Calculated properties

B-V2O5 [C2/c], substitutional silver impurity at the vanadium site (Ag(V)), 1 in every 8 substituted / DFT-PBEsol / ΔE_sub: 10.43 eV
LaNi2In [Pmma] / r²SCAN+rVV10 / D(E) averaged from about 0.4 eV below to about 0.4 eV above E_F: 0.636 states/eV per atom
ordered NaCdAs0.25P0.75 [P-43m] / DFT-HSE06 / electron band mass: 0.05 m_e
Zr5MoRh4 [P4/mmm], (110) slab, 9.3 Å thick layer / PET-OMat-S (machine-learned potential) / surface formation energy: 1.49 J/m^2
La4PdNi [P4/mcc], neutral La vacancy, 24-atom cell / SOGGA / D(E) averaged from about 0.4 eV below to about 0.4 eV above E_F: 1.159 states/eV per atom
Ti2Nb2In [C2/m] / DFT-r2SCAN / minimum interatomic distance: 2.654 Å
Y3GeC [Cmcm] / DFT (LDA) / D(E) averaged from about 0.4 eV below to about 0.4 eV above E_F: 0.766 states/eV per atom
KNa2P [Fm-3m], (110) slab, 12.7 Å thick layer / DFT-HSE06 / mean nearest-neighbour distance: 3.003 Å / slab thickness d between the centres of the outermost atoms: 10.78 Å / minimum interatomic distance: 2.896 Å
Au2Ag2In [R3m], neutral Ag vacancy (next to 9 Ag and 3 In), 35-atom cell / DFT-PBEsol (remark: doubtful) / D(E) averaged from about 0.4 eV below to about 0.4 eV above E_F: 0.329 states/eV per atom
LaRhPdIn2 [P4/nmm], (100) slab, 6.8 Å thick layer / vdW-DF3-opt1 / electron work function: 3.89 eV
CaMg2AsSb [P3m1], neutral magnesium antisite on the calcium site (Mg(Ca)), supercell size: 45 atoms, reference: pure elements / DFT-HSE06 (remark: doubtful: it includes the strain energy of another functional's geometry) / formation enthalpy: 1.95 eV
CdHg2SeTe2 [C2], In substituting for Cd, 1 in 4 / DFT-PBEsol / ΔE_sub: 0.34 eV
MgPb2S2Se [P3m1] / DFT-PBEsol / volume: 23.9 A^3/atom
ordered Hf0.25Zr0.75S0.25Te1.75 [P3m1], neutral zirconium antisite on the tellurium site (Zr(Te)) (site 4 of 7), supercell size: 48 atoms, reference: pure elements / HSE06+D3(BJ) (remark: doubtful: it includes the strain energy of another functional's geometry) / formation enthalpy: 3.72 eV
Ag3PS4 [Pmn21], Se substituting for S (site 2 of 3), 1 in 16 / DFT-HSE06 / calculated largest eigenvalue gap in the neighborhood of the Fermi level: 2.191 eV / calculated electronic gap between occupied and empty levels: 2.191 eV [lab value: undoped Ag3PS4 (Pmn21): optical gap 2.43 eV (at room temperature, by diffuse reflectance)]
KNaTeBr6 [P312], neutral potassium self-interstitial (K(i)), simulation box of 27 atoms / DFT-r2SCAN / largest host-atom relaxation distance: 2.518 Å